Calculated properties

Crystal	Symmetry	expt.	Theory	Remark	top zone-centre optical mode [cm⁻¹]
ScInO3	R3c	-	SevenNet-l3i5 (machine-learned potential)	without LO-TO splitting	595
RhCuF8	Imm2	-	SevenNet-l3i5 (machine-learned potential)	without LO-TO splitting	608
Cd2PI	P3m1, No. 156	-	DFT-PBEsol	without LO-TO splitting	300
Ga4AlP4As	R3m	-	SevenNet-l3i5 (machine-learned potential)	without LO-TO splitting	407
InSbSe3	R3m	-	PET-OMAD-S+D3(BJ) (machine-learned potential)	without LO-TO splitting	212
intermetallic NbNiAl2	I-4m2, No. 119	-	DFT-PBE	without LO-TO splitting	361
gold indium telluride (AuInTe2)	P3m1, No. 156	-	MACE-MPA-0 (machine-learned potential)	without LO-TO splitting	164
intermetallic IrNi2Cu	Pmmm, No. 47	-	PET-OMat-S (machine-learned potential)	without LO-TO splitting	247
intermetallic Ru5Ni	Pmn21, No. 31	-	PET-OMat-S (machine-learned potential)	without LO-TO splitting	260
ZrGeO4	Cmmm	ZrGeO4 (I41/a): highest zone-centre phonon 802 cm⁻¹ (powder, Raman spectroscopy)	DFT-PBEsol	without LO-TO splitting	781
Nb2Cr2CN	P4mm	-	DFT-PBEsol	without LO-TO splitting	643
PdAuSn8	C222	-	PET-OMat-S (machine-learned potential)	without LO-TO splitting	148
TaSiC2	R3m, No. 160	-	DFT-PBEsol	without LO-TO splitting	719
PbSnSTe	R3m	-	PET-OMat-S (machine-learned potential)	without LO-TO splitting	161
AlInCO	P3m1, No. 156	-	MACE-MPA-0 (machine-learned potential)	without LO-TO splitting	687
intermetallic Ag2CuIn	P3m1, No. 156	-	DFT-PBEsol	without LO-TO splitting	195